Task: estimate the r2SCAN+rVV10 result for alpha-Y2Si2O7.
Answer: cell volume per atom 11.8 A^3/atom
As measured, Y2Si2O7 (P-1) has a volume of 11.89 Å³/atom (diffraction).

Task: estimate the DFT (r2SCAN) result for CdZn2F6 in Pnma.
Answer: crystallographic density Dx 5.44 g/cm^3, E_hull (compound itself excluded from the hull) 12 meV per atom and energy of cohesion 3.58 eV atom⁻¹